HSE06 predicts that Ca16Bi12Sc15TaS20 in R3m has a calculated bandgap of 0.00 eV.

HSE06 gives BaSrTiO₄ in P4/nmm a calculated bandgap of 3.48 eV.

HSE06 gives Ba₁₀LaMoSn₄P₁₂ in P1 a calculated bandgap of 0.53 eV.

HSE06 gives Sr₄Zn₄Ge₁₉ in I4̄3m a calculated bandgap of 0.35 eV.

DD-r²SCANH with spin-orbit coupling gives Cu₂HfI₆ in Pc a calculated bandgap of 2.81 eV.

HSE06 gives Ga₃MoTe₅ in P312 a calculated bandgap of 1.22 eV.

HSE06 predicts that GaAlTe₃ in Cm has a calculated bandgap of 1.06 eV.

r²SCAN+U predicts that Cu₃B₇O₁₂ in F4̄3c has a calculated bandgap of 2.12 eV.

As measured, Ba2ZnTeO6 (12-layer polytype, R-3m) has a band gap of 3.52 eV (powder, UV-visible absorption). HSE06 gives Ba2ZnTeO6 in Fm-3m a calculated bandgap of 2.71 eV.

HSE06 gives Ca₃MgTi₂O₈ in P2₁/c a calculated bandgap of 6.05 eV.

an optimally tuned hybrid with spin-orbit coupling gives RbPaO₃ in Pm3̄m a calculated bandgap of 4.83 eV.

HSE06 predicts that Mg₃Hg₂Se₅ in I4̄m2 has a calculated bandgap of 1.45 eV.

r2SCAN predicts that Ba₃SnSi₂O₈ in C2 has a calculated bandgap of 3.73 eV.

HSE06 gives Ba₅Sc₂Hf₂O₁₁F₂ in I4/mmm a calculated bandgap of 5.21 eV.

HSEsol predicts that Na₂GaAlSe₄ in I4̄2m has a calculated bandgap of 3.06 eV.

HSE06 gives Rb₁₇Sc₃In₁₆Hf₂O₄₀ in Pm a calculated bandgap of 2.62 eV.

HSE06 predicts that NaNiVO₄ in Imma has a calculated bandgap of 4.34 eV.

HSE06 predicts that BaSm₂ZnSe₅ in I4/mcm (remark: 4f levels left out) has a calculated bandgap of 1.35 eV.

Experiment gives FeSe2 (orthorhombic, Pnnm) a band gap of 1.0 eV. HSE06 gives cubic FeSe₂ a calculated bandgap of 1.52 eV.

HSE06 gives BiW₂S₄Cl₃ in P312 a calculated bandgap of 1.90 eV.

Experiment gives Al0.5In0.5N (alloy, wurtzite, P63mc) an optical gap of 2.56 eV (film, sputtered on sapphire, degenerate n-type 10^20-10^21 cm-3, Burstein-Moss shifted). G0W0 with spin-orbit coupling gives InAlN₂ in Pmc2₁ a calculated bandgap of 2.84 eV.

DD-r²SCANH with spin-orbit coupling gives K₂BiS₂ in P1̄ a calculated bandgap of 2.66 eV.

HSE06 predicts that Ti₁₆Ge₈O₄₇Se in Pm has a calculated bandgap of 3.65 eV.

r2SCAN predicts that Th2SnS5 in Pnma has a calculated bandgap of 0.00 eV.

G0W0 with spin-orbit coupling predicts that CdAl4As2S4 in C222 has a calculated bandgap of 3.05 eV.

HSE06 predicts that ScGaTe3 in R3m has a calculated bandgap of 0.67 eV.

r2SCAN predicts that La₃CuS₅ in Pnma has a calculated bandgap of 1.27 eV.

HSE06 gives Cu₂ZnGeO₄ in I4̄2d a calculated bandgap of 2.06 eV.

HSE06 gives Cd₃ZnTe₄ in I4̄2m a calculated bandgap of 1.68 eV.

r2SCAN gives CsSc₃Zr₂N₆ in P3̄m1 a calculated bandgap of 0.98 eV.

HSE06 gives Ca₂₀Si₈O₃₃(CO₃)₃ in P1 a calculated bandgap of 4.99 eV.

HSE06 gives Zn₂PtO₄ in Imma a calculated bandgap of 2.34 eV.